First-principles data

* hexagonal Ni1 Pt1 Y1 [P-62m, no. 189]: PET-OMat-S (machine-learned potential) formation enthalpy -0.81 eV/atom
* monoclinic Pt3 S2 Se8 Ta2 [C2/m, no. 12]: r2SCAN+D3(BJ) formation enthalpy -0.62 eV/atom
* hexagonal Ag1 Gd1 Si1 [P-62m, no. 189]: DFT (r2SCAN) formation enthalpy -0.58 eV/atom
* tetragonal Co1 Pt2 W1 [I4/mmm, no. 139]: DFT (r2SCAN) formation enthalpy -0.15 eV/atom
* Ni7Cu3 [C2/m]: DFT (LDA) (remark: doubtful: it includes the strain energy of another functional's geometry) formation enthalpy 0.06 eV/atom
* monoclinic Ba3 Bi8 O20 Sr5 [Pm, no. 6]: DFT-PBEsol formation enthalpy -2.02 eV/atom
* orthorhombic Ir1 Ti2 Zr1 [Ama2, no. 40]: vdW-DF3-opt2 (remark: doubtful: it includes the strain energy of another functional's geometry) formation enthalpy -0.51 eV/atom
* orthorhombic Co2 Ge2 Ru4 Si1 [Amm2, no. 38]: DFT (r2SCAN) formation enthalpy -0.12 eV/atom
* monoclinic Pt1 S6 V2 [C2/m, no. 12]: DFT (r2SCAN) (remark: doubtful: it includes the strain energy of another functional's geometry) formation enthalpy -0.78 eV/atom
* PtCo2NiIrAl5 [Cm]: DFT-PBEsol formation enthalpy -0.73 eV/atom
* L12 Pt3Sn [Pm-3m, no. 221]: DFT (r2SCAN) formation enthalpy -0.39 eV/atom [experiment: formation enthalpy -200 kJ/mol (give or take 0.022, at 298 K, by direct calorimetry)]
* Mg2La3Au3Sn [Amm2]: r2SCAN+SOC (remark: doubtful: it includes the strain energy of another functional's geometry) formation enthalpy -0.83 eV/atom
* orthorhombic Ba2 Bi2 O5 [Pnma, no. 62]: DFT (r2SCAN) formation enthalpy -2.13 eV/atom
* orthorhombic Cu2 Hg1 S2 Se2 Si1 [Fmm2, no. 42]: DFT-PBEsol formation enthalpy -0.36 eV/atom
* Zr2TiN [Immm]: BEEF-vdW (remark: doubtful: it includes the strain energy of another functional's geometry) formation enthalpy -0.89 eV/atom
* rhombohedral In1 Na1 Se2 [R-3m, no. 166]: DFT (r2SCAN) formation enthalpy -1.01 eV/atom
* Ti3Se2S3Te [P1]: r2SCAN+D3(BJ) formation enthalpy -1.36 eV/atom
* rhombohedral Mg4 Pt3 [R-3m, no. 166]: GAM formation enthalpy -0.42 eV/atom
* Au12Cu3Zn [P4/mmm]: optB86b-vdW (remark: doubtful: it includes the strain energy of another functional's geometry) formation enthalpy -0.05 eV/atom
* triclinic ordered MoAs1.5P0.5 [P1, no. 1]: DFT (r2SCAN) formation enthalpy -0.31 eV/atom
* trigonal La2 Pd6 Zn1 [P-3m1, no. 164]: r2SCAN+SOC formation enthalpy -0.80 eV/atom
* rhombohedral Ag3 Ca4 Rh1 [R-3m, no. 166]: PET-OMAD-S (machine-learned potential) formation enthalpy -0.28 eV/atom
* monoclinic Co4 Fe1 Ir7 [P2/m, no. 10]: PET-OMat-S (machine-learned potential) formation enthalpy 0.01 eV/atom
* orthorhombic Ag2 Ge1 Hg1 S2 Se2 [Fmm2, no. 42]: hybrid DFT (HSE06) formation enthalpy -0.30 eV/atom
* orthorhombic Ba2 Hf1 S8 Sr2 Ti1 [Amm2, no. 38]: MACE-MPA-0 (machine-learned potential) formation enthalpy -1.82 eV/atom
* Hf5ZrSi3 [Amm2]: DFT (r2SCAN) formation enthalpy -0.74 eV/atom
* monoclinic S1 Sb2 Se1 Te1 [Cm, no. 8]: SCAN+rVV10 (remark: doubtful: it includes the strain energy of another functional's geometry) formation enthalpy -0.17 eV/atom
* monoclinic Bi1 Sc6 Se3 [P2_1/m, no. 11]: optB88-vdW (remark: doubtful: it includes the strain energy of another functional's geometry) formation enthalpy -1.12 eV/atom
* monoclinic C3 Co1 N1 P2 Sr3 [Pm, no. 6]: DFT (LDA) (remark: doubtful: it includes the strain energy of another functional's geometry) formation enthalpy -0.36 eV/atom
* orthorhombic Au1 La5 Sn2 [Pbam, no. 55]: hybrid DFT (HSE06) formation enthalpy -0.78 eV/atom
* orthorhombic Al5 As1 N1 P3 [Imm2, no. 44]: DFT (r2SCAN) (remark: doubtful: it includes the strain energy of another functional's geometry) formation enthalpy -0.72 eV/atom
* tetragonal Br5 Cl1 Cs2 Ir1 [I4mm, no. 107]: DFT (r2SCAN) formation enthalpy -1.32 eV/atom